Calculated properties

Calculations on S_O (next to 1 Ga and 2 Ta) in wolframite-type TaGaO₄ (dopant: S, 12.5%) with HSE06 yield a calculated maximum gap around the Fermi energy of 3.040 eV and a calculated energy gap between occupied and unoccupied states of 3.040 eV. In the lab, undoped TaGaO4 (P2/c) shows a band gap of 4.61 eV (powder, diffuse reflectance).